TaNbCr4 in F-43m, Zr substituting for Ta, 1 in 4
functional: vdW-DF-C09
remark: doubtful: it includes the strain energy of another functional's geometry
substitutional energy: 0.2 eV

(010) monoclinic ordered Ga1.5Al0.5S3 surface in Cm, #8, d_slab = 3.7 Å
functional: PET-OMat-S+D3(BJ) (machine-learned potential)
surface energy per unit area: 0.5 J/m^2

trigonal ordered SnS1.5Te0.5 in P3m1, #156, neutral tin-site vacancy (V_Sn) (next to 6 S), calculated in a cell of 24 atoms
functional: r2SCAN+D3(BJ)
remark: doubtful: the cell, or its vacuum, may be too small for this result
avg. 1NN radial relaxation around the defect (+ outward, − inward): 0.005 Å
maximum change in position of a host atom: 1.746 Å

(100) orthorhombic ordered PtGe0.5Si0.5 surface in Pmma, #51, d_slab = 7.5 Å
functional: RPBE
remark: doubtful: it includes the strain energy of another functional's geometry
surface energy per unit area: 0.4 J/m^2

monoclinic SnSSe in P2_1/m, #11, isolated sheet, 2-layer
functional: HSE
ionization energy: 6.6 eV

monoclinic Ni3In2Sb2 in C2/m, #12
functional: WC
electronic DOS in a window of about ±0.2 eV centered on the Fermi energy: 0.495 states/eV per atom

triclinic W2MoS6 in P1, #1, tantalum at the molybdenum position (Ta_Mo), substituted fraction x = 1/4
functional: MACE-MPA-0+D3(BJ) (machine-learned potential)
substitutional energy: -0.5 eV

tungstenite (WS2) in P6_3/mmc, #194, isolated sheet, 2-layer
functional: LDA
conduction band minimum below the vacuum level: 4.2 eV
expt.: WS2 (R3m): electron affinity = 3.62 eV (film, 1 layer, inverse photoemission with UPS)

KLaTi2O6 in P4/mmm, Hf substituting for La, 1 in 4
functional: r²SCAN
calculated largest energy gap near the Fermi level: 2.326 eV
calculated energy gap between occupied and unoccupied states: 0.000 eV

tetragonal CoIr in P4/mmm, #123
functional: GGA-PBEsol
remark: doubtful: the cell and its end members may not have kept one structure
mixing enthalpy (reference states: Ir and Co, both in space group Fm-3m): 18.53 meV per atom

bcc Fe in Im-3m, (111) surface, 12.2 Å film
functional: PW91
remark: doubtful: it includes the strain energy of another functional's geometry
surface energy per unit area: 2.9 J/m^2
expt.: Fe (Im-3m): mean surface energy = 2.1 J/m² (generally measured just below the melting point)

L12 PdAu3 in Pm-3m
functional: PET-OMAD-S (machine-learned potential)
Debye temperature from elastic constants: 182.7 K

AgIn5S8 in F-43m, Zn substituting for In (6-fold site), 10% Zn
functional: GGA-PBEsol
electronic DOS in a window of about ±0.4 eV centered on the Fermi energy: 0.193 states/eV per atom

Ca4PSbI2 in C2/m
functional: PBE+D3(BJ)
cell volume per atom: 31 A^3/atom

TiNbC2 in R-3m, neutral C vacancy, 28-atom cell, from the pure elements
functional: GGA-PBEsol
formation energy: 0.3 eV

rhombohedral AuGaSeTe in R3m, #160
functional: GGA-PBEsol
calculated electronic band gap: 0.0 eV